Computed values

[optB86b-vdW] WTa4C2N3 (P3m1), neutral W vacancy, 40-atom supercell, referenced to the pure elements (remark: doubtful: it includes the strain energy of another functional's geometry): formation energy = 5.2 eV
[v2-sregTM] Al2AgCo (I-4m2): calculated band gap = 0.0 eV
[SCAN0] RuSrP2O8 (C2/m): calculated gap between filled and empty levels = 3.316 eV, largest spin moment on one atom = 1.609 μB
[HSE06 hybrid DFT] B2PAs (Cm), (10-10) biaxial strain ε = +1.2% (a {211} plane of the underlying cubic structure): calculated widest gap near the Fermi level = 1.601 eV, calculated gap between filled and empty levels = 1.601 eV
[DFT (PBEsol)] BiRu8Y6Sb (P2/m): density of states within about 0.4 eV of the Fermi level = 0.626 states/eV per atom, energy of mixing from Y3Ru4Sb and Y3Ru4Bi in the R-3m structure = 0.143 meV/atom
[HSE06 hybrid DFT] Sc3LaO6 (R3): calculated widest gap near the Fermi level = 6.069 eV, calculated gap between filled and empty levels = 6.069 eV
[BLYP] Pd2Mo (R-3m), (0001)-oriented surface, 20.2 Å thick film: surface energy = 0.7 J/m2
[HSE06+D3(BJ)] ZrHf2S6 (P-31m): calculated band gap = 1.8 eV
[r2SCAN meta-GGA] SnLaO, (100) slab, roughly 10 angstroms thick, using the ordered phase's crystallographic axes (remark: doubtful): density of states within about 0.2 eV of the Fermi level = 0.226 states/eV per atom
[HSEsol] CdRb2O2 (Pbcn), (010)-oriented surface, 9.5 Å thick film: calculated smallest direct gap = 1.976 eV
[DFT (PBEsol)] GaCoRuZr (F-43m): lowest optical phonon at the zone centre (negative if imaginary) = 193.4 cm⁻¹
[GAM] CuIn5S4Se4 (P-42m), Sb substituting for Se, 1 in 8 (remark: doubtful: it includes the strain energy of another functional's geometry): substitution energy = 1.6 eV
[r²SCAN+SOC] GaPd2MgSr (I-4m2): density of states within about 0.2 eV of the Fermi level = 0.443 states/eV per atom
[DFT (PBEsol)] Bi2Se2Te (Immm), (100)-oriented surface, 12.7 Å thick film: surface energy = 0.3 J/m2
[DFT (PBEsol)] Cs4BeP2 (R-3m): formation energy = -0.4 eV/atom
[DFT (PBEsol)] 2H-WTe2 (P63/mmc), Sn incorporated on the Te sublattice, 1 out of 16 (remark: doubtful): net spin moment of the cell = 0.187 μB, largest spin moment on one atom = 0.039 μB
[HSE06 hybrid DFT] AgAuMgBa (R3m), (11-20)-oriented surface, 4.7 Å thick film: density of states within about 0.2 eV of the Fermi level = 0.317 states/eV per atom
[r2SCAN meta-GGA] CrAsTe (P213), (001)-oriented surface, 6.3 Å thick film: largest spin moment on one atom = 3.267 μB
[rMS-RPBEl] Hf2Si (I4/mcm), Be incorporated on the Si sublattice, 1 out of 8: density of states within about 0.4 eV of the Fermi level = 0.623 states/eV per atom
[DFT-LDA] Zr3SiS8 (P-3m1) (remark: doubtful: it includes the strain energy of another functional's geometry): formation energy = -1.4 eV/atom
[r²SCANh] CdAgCuI4 (C2) (remark: doubtful: it includes the strain energy of another functional's geometry): energy of mixing from Ag2CdI4 and Cu2CdI4 in the I-42m structure = -0.941 meV/atom
[r2SCAN meta-GGA] SbAlO3 (R3m): volume = 11 Å³/atom
[HSE06 hybrid DFT] Rh2Sb (Pnma), (100)-oriented surface, 8.5 Å thick film: density of states within about 0.4 eV of the Fermi level = 0.543 states/eV per atom
[r2SCAN meta-GGA] Ge2STe (P21/m), (010)-oriented surface, 8.0 Å thick film: surface energy = 0.2 J/m2
[DFT-LDA] Nb3Rh (Fm-3m), (110) surface, 9.0 Å film: calculated band gap = 0.0 eV; vs observed: bulk Nb3Rh (Pm-3n): band gap = 0 eV (a metal, no gap)
[r2SCAN meta-GGA] Ag7Pt3 (Pmm2), (110)-oriented surface, 6.9 Å thick film: mean distance to the nearest neighbour = 2.771 Å, distance between the film's outermost nuclei = 4.934 Å, shortest distance between two atoms = 2.649 Å
[TM] PbB2ZrO6 (R-3), Bi incorporated on the Pb sublattice, 1 out of 7 (remark: doubtful: it includes the strain energy of another functional's geometry): substitution energy = 2.6 eV
[DFT (PBEsol)] Ni6GeTe2 (I4mm), (100)-oriented surface, 7.4 Å thick film: work function = 4.6 eV
[r2SCAN meta-GGA] Sc5Se8 (C2/m), neutral Sc vacancy (site 3 of 3), supercell of 26 atoms (remark: doubtful: the cell, or its vacuum, may be too small for this result): mean outward shift of the defect site's first shell of neighbours = 0.121 Å, largest shift of a host atom = 0.823 Å
[HSEsol] AlCr (P4/nmm), (101)-oriented surface, 10.6 Å thick film: calculated band gap = 0.0 eV
[vdW-DF3-opt1] Ag3PS4 (Pmn21): calculated widest gap near the Fermi level = 0.972 eV, calculated gap between filled and empty levels = 0.972 eV; vs observed: band gap = 2.43 eV (powder, diffuse reflectance)
[r2SCAN meta-GGA] Ta2Pt (I4/mcm): lattice constant a = 6.396 Å, lattice constant c = 5.163 Å